When TiTcCoSn in F-43m is calculated with PBEsol, the average volume per atom is 14 Å^3/atom.
When Sn4S5 in I4/m is calculated with r2SCAN, the average volume per atom is 24 Å^3/atom.
We ran MACE-MPA-0 (machine-learned potential) on Cu3GeO4 in Pmn21 and found that its average volume per atom is 12 Å^3/atom.
When MgS2 in Pa-3, cubic is calculated with r2SCAN, the average volume per atom is 19 Å^3/atom.
When ScAgTe2 in P-421m is calculated with PBEsol, the average volume per atom is 25 Å^3/atom.
When NbO4Ru in I41md, tetragonal is calculated with r2SCAN, the average volume per atom is 11 Å^3/atom.
When NiPbSn2Sr in Imm2, orthorhombic is calculated with r2SCAN, the average volume per atom is 26 Å^3/atom.
When Br3ClH4Yb4 in I4mm, tetragonal is calculated with r2SCAN, the average volume per atom is 19 Å^3/atom.
When NbWMo in C2/m is calculated with PET-MAD-S 1.6 (machine-learned potential), the average volume per atom is 17 Å^3/atom.
We ran PBEsol on F6InNi in R-3, rhombohedral (remark: doubtful) and found that its average volume per atom is 13 Å^3/atom.
When Pb5SSe3Te in I4mm, tetragonal is calculated with r2SCAN, the average volume per atom is 30 Å^3/atom.
When CoCu9Sb2 in P-3m1, trigonal is calculated with PBEsol, the average volume per atom is 13 Å^3/atom.
We ran HSE06 on BaBr5PSr3 in Imm2, orthorhombic and found that its average volume per atom is 36 Å^3/atom.
We ran HSE06 on Ta in Fd-3m and found that its average volume per atom is 19 Å^3/atom. As measured, Ta (P-421m) has a volume of 18.44 Å³/atom (295 K, diffraction).
When AsCs4Mg2P3Pb2 in Fmm2, orthorhombic is calculated with r2SCAN, the average volume per atom is 33 Å^3/atom.
When BHfN4Zr4 in Cm, monoclinic is calculated with r2SCAN, the average volume per atom is 12 Å^3/atom.
We ran rev-vdW-DF2 on SSe3SnTi in Pm, monoclinic and found that its average volume per atom is 24 Å^3/atom.
We ran PET-MAD-S 1.6 (machine-learned potential) on PdPtSi2 in Pmc21, orthorhombic and found that its average volume per atom is 15 Å^3/atom.
When AlMgSbTe in Cm, monoclinic is calculated with SCAN+rVV10, the average volume per atom is 31 Å^3/atom.
We ran rVV10 on W4Te5S3 in Cm and found that its average volume per atom is 24 Å^3/atom.
When Ge3Mg4Sr in P4/mmm, tetragonal is calculated with TM (remark: doubtful: the cell isn't fully relaxed), the average volume per atom is 22 Å^3/atom.
We ran PBEsol on HfMn2Nb in P4/mmm, tetragonal and found that its average volume per atom is 14 Å^3/atom.
When Ni3PtSi6V2 in Fmm2, orthorhombic is calculated with PBEsol, the average volume per atom is 14 Å^3/atom.
We ran r2SCAN on NaRbS2Zn in C2/c, monoclinic and found that its average volume per atom is 25 Å^3/atom.
When MnPRh in Pnma, orthorhombic is calculated with PBEsol, the average volume per atom is 13 Å^3/atom.
When AsAuCa2O6 in C2/m, monoclinic is calculated with HSE06, the average volume per atom is 12 Å^3/atom.
When marcasite-type N2Ru is calculated with MACE-MPA-0 (machine-learned potential), the average volume per atom is 9 Å^3/atom.
When Cs2SeTe2 in Cmc21 is calculated with MACE-MPA-0 (machine-learned potential) (remark: doubtful: it relaxed to a cell whose proportions differ from the given one's by over 8%), the average volume per atom is 48 Å^3/atom.
When AsCaLaSe in R3m, rhombohedral is calculated with r2SCAN, the average volume per atom is 28 Å^3/atom.
We ran r2SCAN on SiTi2 in I4/mcm, tetragonal and found that its average volume per atom is 15 Å^3/atom.
When BNb in Fm-3m, cubic is calculated with HSE06, the average volume per atom is 12 Å^3/atom. Experiment gives BNb (Cmcm) a volume of 11.39 Å³/atom (diffraction).
When Ca2O4Zr in Pbam, orthorhombic is calculated with MACE-MPA-0 (machine-learned potential), the average volume per atom is 14 Å^3/atom.